Computed values

compound & symmetry & system & theory & remark & result & measured \\
\hline
monoclinic Sr$_2$VN$_3$ & C2/c & - & hybrid DFT (HSE06) & - & calculated widest gap in the density of states around E$_F$ 2.580 eV; calculated ε(lowest unoccupied) − ε(highest occupied) 2.580 eV & - \\
ThK2F6 & P-62m & - & DD-RSH-CAM & - & calculated widest gap in the density of states around E$_F$ 13.06 eV; calculated ε(lowest unoccupied) − ε(highest occupied) 13.06 eV & - \\
monoclinic ordered Sn$_{0.0625}$Si$_{0.4375}$Ge$_{0.5}$ & C2 & As atom occupying a Ge lattice site (site 2 of 4), 1 of 24 replaced & DFT (r2SCAN) & - & calculated widest gap in the density of states around E$_F$ 0.467 eV; calculated ε(lowest unoccupied) − ε(highest occupied) 0.000 eV & - \\
monoclinic MgB$_7$ & C2/m & O atom occupying a B lattice site (site 1 of 5), 1 of 56 replaced & DFT (r2SCAN) & - & calculated widest gap in the density of states around E$_F$ 0.292 eV; calculated ε(lowest unoccupied) − ε(highest occupied) 0.097 eV & undoped MgB7 (Imma): band gap = 1.9 eV (single crystal, UV-vis spectroscopy) \\
Sr2CuO2At & R-3m & Co substituting for Cu, 1 in 4 & r2SCAN+rVV10 & - & calculated widest gap in the density of states around E$_F$ 2.052 eV; calculated ε(lowest unoccupied) − ε(highest occupied) 2.052 eV & - \\
MgIn2SnO6 & R3 & neutral Sn vacancy, 40-atom cell & DFT (LDA) & - & calculated widest gap in the density of states around E$_F$ 1.465 eV; calculated ε(lowest unoccupied) − ε(highest occupied) 0.000 eV & - \\
MnTeMoO$_6$ & - & neutral Mn monovacancy in a sheet, 36 atoms per supercell & r2SCAN+rVV10 & doubtful & calculated widest gap in the density of states around E$_F$ 0.896 eV & - \\
monoclinic Ga$_4$AlP$_3$Sb$_2$ & Cm & Ge atom occupying a Ga lattice site (site 2 of 4), 1 of 12 replaced & DFT-PBEsol & - & calculated widest gap in the density of states around E$_F$ 0.401 eV; calculated ε(lowest unoccupied) − ε(highest occupied) 0.000 eV & - \\
rhombohedral Cd$_2$Zn$_5$S$_6$Se & R3m & - & hybrid DFT (HSE06) & - & calculated widest gap in the density of states around E$_F$ 1.777 eV; calculated ε(lowest unoccupied) − ε(highest occupied) 1.777 eV & - \\
Ga2Se2Te & I41md & - & SCAN+rVV10 & - & calculated widest gap in the density of states around E$_F$ 2.003 eV; calculated ε(lowest unoccupied) − ε(highest occupied) 2.003 eV & - \\
orthorhombic SiS$_2$ & Ibam & I atom occupying a S lattice site, 1 of 24 replaced & mBEEF & - & calculated widest gap in the density of states around E$_F$ 2.300 eV; calculated ε(lowest unoccupied) − ε(highest occupied) 0.588 eV & - \\
InGaAl2N4 & P3m1 & C substituting for N (site 7 of 8), 1 in 24 & DFT (r2SCAN) & doubtful: the moment doesn't fit the electron count, so bands are partly filled on this k-mesh & calculated widest gap in the density of states around E$_F$ 0.595 eV; calculated ε(lowest unoccupied) − ε(highest occupied) 0.000 eV & - \\
triclinic ordered GaAs$_{0.5}$Sb$_{0.5}$ & P1 & Sn atom occupying an As lattice site (site 2 of 2), 1 of 8 replaced & hybrid DFT (HSE06) & - & calculated widest gap in the density of states around E$_F$ 0.548 eV; calculated ε(lowest unoccupied) − ε(highest occupied) 0.000 eV & undoped GaAs0.5Sb0.5 (alloy, F-43m): band gap = 0.81 eV \\
LiNbO3-type LiTaO$_3$ & - & - & hybrid DFT (HSE06) & - & calculated widest gap in the density of states around E$_F$ 5.406 eV; calculated ε(lowest unoccupied) − ε(highest occupied) 5.406 eV & band gap = 4.8 eV (powder, UV-vis diffuse reflectance) \\
orthorhombic SeS & P2$_1$2$_1$2$_1$ & Sb atom occupying a Se lattice site (site 2 of 2), 1 of 16 replaced & vdW-DF2 & doubtful & calculated widest gap in the density of states around E$_F$ 0.424 eV & - \\
B-Nb$_2$O$_5$ & - & Fe atom occupying a Nb lattice site, 1 of 8 replaced & DFT-PBEsol & - & calculated widest gap in the density of states around E$_F$ 0.897 eV; calculated ε(lowest unoccupied) − ε(highest occupied) 0.897 eV & undoped Nb2O5 (orthorhombic, Pbam): band gap = 3.5 eV \\
rhombohedral ScCr$_2$AlO$_6$ & R3 & neutral Sc monovacancy, 40 atoms per supercell & PBE0 & doubtful & calculated widest gap in the density of states around E$_F$ 2.022 eV & - \\
orthorhombic K$_3$F$_2$Br & Immm & - & r2SCAN0 & - & calculated widest gap in the density of states around E$_F$ 7.002 eV; calculated ε(lowest unoccupied) − ε(highest occupied) 7.002 eV & - \\
orthorhombic TaO$_2$F & Imma & Hf atom occupying a Ta lattice site, 1 of 8 replaced & hybrid DFT (HSE06) & - & calculated widest gap in the density of states around E$_F$ 3.617 eV; calculated ε(lowest unoccupied) − ε(highest occupied) 0.000 eV; maximum spin magnetic moment on a single atom 0.190 Bohr magnetons & undoped TaO2F (perovskite-type with empty A site, Pm-3m): band gap = 4.1 eV (powder, diffuse reflectance) \\
rhombohedral KNbO3 & R3m & Se substituting for Nb, 1 in 9 & B3PW91 & - & calculated widest gap in the density of states around E$_F$ 2.301 eV; calculated ε(lowest unoccupied) − ε(highest occupied) 1.816 eV; total spin magnetic moment of the cell 1 Bohr magnetons; maximum spin magnetic moment on a single atom 0.233 Bohr magnetons & - \\
BaSr2MoN4 & Pmn21 & - & AM05 & - & calculated widest gap in the density of states around E$_F$ 2.228 eV; calculated ε(lowest unoccupied) − ε(highest occupied) 2.228 eV & - \\
geikielite (MgTiO$_3$) & - & Cu atom occupying a Ti lattice site, doped with 7.14% copper & AK13 & - & calculated widest gap in the density of states around E$_F$ 2.423 eV; calculated ε(lowest unoccupied) − ε(highest occupied) 0.000 eV & undoped MgTiO3 (geikielite, R-3): band gap = 3.7 eV \\
triclinic MgGe$_2$I$_6$ & P$\bar{1}$ & - & hybrid DFT (HSE06) & - & calculated widest gap in the density of states around E$_F$ 2.957 eV; calculated ε(lowest unoccupied) − ε(highest occupied) 2.957 eV & - \\
tetragonal Na$_5$CuO$_2$Te & P4/mmm & neutral Cu self-interstitial, 36 atoms per supercell & DD-RSH-CAM & doubtful: the run may have ended in a false, metastable or unconverged electronic or spin state & calculated widest gap in the density of states around E$_F$ 1.419 eV; calculated ε(lowest unoccupied) − ε(highest occupied) 1.419 eV; maximum spin magnetic moment on a single atom 0.461 Bohr magnetons & - \\